According to DFT (r2SCAN), BaHgS2 (Pmc21) has a mean atomic volume of 28 Å³ per atom. Experiment gives it a volume of 27.86 Å³/atom (296 K, diffraction).

According to r²SCAN+U+V (U and V by linear response), Na2MnTiS4 (P2/m) (element: Mn) has a maximum local magnetic moment (r2SCAN+U+V) of 4.51 μ_B.

According to DFT (LDA), Ti$_6$Ge$_5$ (Ibam) has a compression modulus of 151 GPa.

According to DFT (r2SCAN), Mn$_3$Co$_4$Ge (I4/mmm) has an E$_{form}$ of -0.2 eV per atom.

At the hybrid DFT (HSE06) level, Mg$_2$OsH$_4$ (Cmcm) shows a calculated minimum direct energy gap of 2.99 eV and a calculated energy gap including spin-orbit interaction of 2.22 eV.

According to DFT (LDA), LaPd3S4 (Pm-3n) has a μ$_s$ (repulsion due to spin fluctuations) of 0.11.

At the DFT (r2SCAN) level, CaCu3Co4O12 (Im-3) shows a mean atomic volume of 9 Å³ per atom.

According to hybrid DFT (HSE06), SrB4O7 (Pmn21) has a calculated VBM–CBM gap of 9.2 eV. As measured, it has an optical gap of 10.33 eV (orthorhombic Pmn21, optical absorption edge).

At the r²SCAN+U level, Li2Ni3F8 (P4332) shows an E$_{form}$ of -2.5 eV per atom.

At the r²SCAN+rVV10 level, LiScSe$_2$(100) (Fd$\bar{3}$m) shows a specific surface energy of 0.6 J m⁻².

At the DFT (r2SCAN) level, Mn2Al3Si2 (Cm) shows a density of 4.45 g/cm³, an energy relative to the most stable decomposition products of 130 meV atom⁻¹, an energy of cohesion of 3.94 eV per atom and a total density of states (TDOS) at E$_F$ of 0.28 per eV per atom.

At the r²SCAN+U level, InV$_2$O$_5$ (Cmcm) (remark: the magnetic order is undecided) shows a magnetic moment of 0.4 μB per atom.

According to DFT (r2SCAN), Ca$_2$Zn$_3$Pb$_6$(110) (Cmcm) has a specific surface energy of 0.5 J m⁻².

According to r²SCAN+U, the (010) surface of wolframite-type NiMoO4 (P2/c) has an ionization energy of 6.8 eV.

At the r²SCAN+U level, BaDy$_2$NiO$_5$ (Pnma) shows a shear modulus of 76 GPa and a Young's modulus of 193 GPa.

At the DFT (r2SCAN) level, TiPt$_2$ (Immm) shows an E$_{form}$ of -0.9 eV per atom.

According to DFT (r2SCAN), Mg$_2$In(0001) (P$\bar{6}$2m) has a specific surface energy of 0.7 J m⁻².

According to DFT (r2SCAN), Ac$_2$C$_2$Te (C2/c) has a compression modulus of 62 GPa.

According to DFT (r2SCAN), FeCoPt2 (P4/mmm) has an E$_{form}$ of -0.2 eV per atom.

According to hybrid DFT (HSE06), ZnGaAsS (R3m) has a calculated minimum direct energy gap of 1.98 eV.

According to DFT (r2SCAN), MgBeSe2 (I-42d) has a compression modulus of 63 GPa.

At the DFT (r2SCAN) level, TiAs12O20 (I23) shows an E$_{form}$ of -1.3 eV per atom.

At the DD-r²SCANH level, C$_6$H$_8$N$_{10}$ (P2$_1$/c) shows a calculated VBM–CBM gap of 5.5 eV.

According to G0W0 with the Bethe-Salpeter equation (from r²SCAN), C$_{16}$H$_{15}$N$_3$ (P$\bar{1}$) has a calculated optical band gap (G0W0-BSE) of 3.14 eV, an energy of the lowest-lying direct excitonic state at the G₀W₀+BSE level of 3.14 eV, a calculated electron–hole binding energy counted in the optical gap E$_{opt}$ of 1.15 eV and an E$_b$ (lowest singlet exciton, G0W0 QP levels) of 1.15 eV.

At the HSE06+D3 level, chalcopyrite AgGaS$_2$ (I$\bar{4}$2d) shows a mean atomic volume of 21 Å³ per atom. In experiments on it, the volume is 21.30 Å³/atom (diffraction).

At the r²SCAN+rVV10, harmonic level, Ba$_4$Ti$_3$O$_{10}$ (Fmm2) shows a lowest Γ-point optical phonon frequency (r2SCAN, negative if imaginary) of 64 cm-1, a largest vibrational wavenumber at the Brillouin-zone centre (r2SCAN, LO shift omitted) of 659 cm-1, a softest cell-doubling zone-boundary phonon in r2SCAN (imaginary frequencies given as negative) of 28 cm-1, a phonon ω$_{min}$ (r2SCAN, negative if imaginary, else 0) of 0 cm-1, a highest frequency in the r²SCAN phonon dispersion of 771 cm-1 and a r2SCAN phonon frequency averaged over all modes of 304 cm-1.

At the the relaxation of a second structure type (r²SCAN+rVV10) level, hexagonal CdTe shows a DFT bandgap shift ΔE$_g$ on going to the rocksalt phase of -1.23 eV and a volume change on transformation to the rock-salt structure of -20.4 %.

According to DFT (r2SCAN), V$_6$IrSi (Pm$\bar{3}$) has a mean atomic volume of 13 Å³ per atom.

At the r²SCAN+rVV10 level, InGeTe$_3$(10$\bar{1}$7) (R$\bar{3}$) shows a specific surface energy of 0.3 J m⁻².

At the DFT (r2SCAN) level, MnPd$_{15}$Sn$_4$ (P4/mmm) (remark: the magnetic order is undecided) shows a largest site-resolved magnetic moment of 4.21 μ_B, a saturation magnetisation μ_0M_s of 0.18 T, a spin polarization ratio at the Fermi energy (absolute value) of 6 % and an energy gain of the FM state over the most stable alternative spin configuration of 0.0 meV per magnetic atom.

At the DFT (r2SCAN) level, Mg$_3$TeO$_6$ (R$\bar{3}$) shows a density of 4.47 g/cm³, an energy relative to the most stable decomposition products of -49 meV atom⁻¹ and an energy of cohesion of 4.78 eV per atom. Experiment gives Mg3TeO6 (R-3) a density of 4.47 g/cm³ (rhombohedral Mg3TeO6 type, X-ray density).

According to DFT (PBEsol), Ti$_4$As$_3$(211) (I$\bar{4}$3d) has a specific surface energy of 1.7 J m⁻².